Calculations on tellurium substituting for arsenic (TeAs) (site 2 of 2) in As$_3$In$_4$Sb [P$\bar{4}$m2, No. 115] (1 in 12) with r2SCAN (remark: doubtful) yield an energy of substitution of 0.10 eV.

With HSE06, we obtain for nitrogen substituting for sulfur (NS) in K$_2$Li$_2$SSe [P4mm, No. 99] (1 in 4) a unit cell dimension a of 4.368 Å, a unit-cell edge length c of 7.099 Å, an average distance from the dopant site to its 4 nearest neighbors of 2.111 Å and a relative change in volume per atom of -1.713 %.

Calculations on AlK$_2$LiP$_2$ [Ibam, No. 72] with r²SCAN-L yield a hole effective mass (harmonic mean over directions) of 1.889 m_e.

With SevenNet-l3i5 (machine-learned potential), we obtain for a neutral silicon-site vacancy (VSi) (site 5 of 7) in GeSi$_7$Ti$_3$W [P2, No. 3] (36-atom cell, from the pure elements) a defect formation energy of 1.49 eV.

Calculations on selenium substituting for silicon (SeSi) (site 3 of 5) in 15R-CSi (1 in 35) with HSE06 yield a calculated maximum gap around the Fermi energy of 2.036 eV and a calculated E$_{gap}$ (HOMO-LUMO) of 0.297 eV. In the lab, undoped CSi (15R, R3m) shows a band gap of 3.0 eV (indirect).

With LDA, we obtain for GeIKO$_6$ [P312, No. 149] an electron effective mass m* of 0.59 m_e.

With HSE12s, we obtain for a 2D sheet of Br$_6$Li$_2$Pt [P$\bar{3}$1m, No. 162] (2 layers) a conduction band minimum below the vacuum level of 4.92 eV.

Calculations on Ca$_3$CuMgSe$_5$ [Imm2, No. 44] with LDA yield a density of states within about 0.4 eV of the Fermi energy of 0.435 states/eV per atom.

With mBEEF, we obtain for titanium substituting for silicon (TiSi) in B20 NiSi [P2$_1$3, No. 198] (1 in 16) a density of states within about 0.4 eV of the Fermi energy of 0.402 states/eV per atom.

With HLE17, we obtain for a (100)-oriented surface of Na$_2$O$_4$PTl [I$\bar{4}$2m, No. 121] (14.1 Å film) a valence band maximum below the vacuum level of 7.05 eV.

Calculations on a (11$\bar{2}$0)-oriented surface of NaS$_2$Zr [R$\bar{3}$m, No. 166] (5.4 Å film) with PBEsol yield a density of states within about 0.2 eV of the Fermi energy of 0.329 states/eV per atom.

With TASK, we obtain for a sheet of PbMn2Br6 [C2/m] (2 layers) a magnetic moment per atom of 1.11 μB/atom.

Calculations on LiFeSi2O6 [C2/c] with HSE06 (remark: not the ground state) yield a highest spin magnetic moment among all atomic sites of 4.157 μB.

With PBEsol, we obtain for Cu$_4$Ge$_2$MnNiS$_8$ [Amm2, No. 38] a density of states within about 0.4 eV of the Fermi energy of 0.412 states/eV per atom, a spin polarization around the Fermi energy of 2.27 %, a highest spin magnetic moment among all atomic sites of 3.981 μB and an enthalpy of mixing ΔH$_{mix}$ from the I$\bar{4}$2m end members Cu$_2$MnGeS$_4$ and Cu$_2$NiGeS$_4$ of 0.116 meV/atom.

With HSE06, we obtain for a neutral Zr vacancy (3-fold site) in Zr3C2Sn [P63/mmc] (36-atom cell, from the pure elements) (remark: doubtful: it includes the strain energy of another functional's geometry) a defect formation energy of 5.30 eV.

Calculations on Co$_3$CuRu [R3m, No. 160] with PBEsol yield a bulk elastic modulus of 229 GPa.

Calculations on a (001)-oriented film of AuCu$_8$Ni$_2$ (about 11 Å thick (on the ordered crystal's own axes), with Pt for the outermost Cu) with r2SCAN yield a WF of 4.85 eV.

With TASK, we obtain for a 2D sheet of MoTe$_2$ [P$\bar{6}$m2, No. 187] (3 layers) a calculated minimum direct band gap of 1.152 eV. In the lab, MoTe2 (P63/mmc) shows a smallest direct gap of 1.06 eV (roughly, as the A exciton's energy, at an unstated temperature, by spectroscopic ellipsometry, on exfoliated multilayer flakes).

Calculations on Ba$_3$Ge$_4$Zn$_2$ [C2/m, No. 12] with r²SCAN+rVV10 yield a calculated band gap of 0.00 eV.

Calculations on the (11-20) surface of CuZnOS [P3m1] (8.3 Å film) with r2SCAN yield a WF of 5.84 eV.

With SevenNet-0 (machine-learned potential), we obtain for Au$_2$PSr [I$\bar{4}$m2, No. 119] an average volume per atom of 24.3 A^3/atom.

With rVV10, we obtain for rhodium substituting for tantalum (RhTa) (site 1 of 2) in 6R-S$_2$Ta (1 in 8) a density of states within about 0.4 eV of the Fermi energy of 0.489 states/eV per atom.

With HSE06, we obtain for a neutral aluminum-site vacancy (VAl) (12-fold site) in Al$_6$BaPt$_4$ [P$\bar{6}$m2, No. 187] (33-atom cell, from the pure elements) (remark: doubtful: it includes the strain energy of another functional's geometry) a defect formation energy of 2.28 eV.

With r2SCAN, we obtain for a neutral As-on-Sb antisite in a sheet of SbAsO3 (30-atom cell) (remark: doubtful) a conduction band minimum below the vacuum level of 1.76 eV.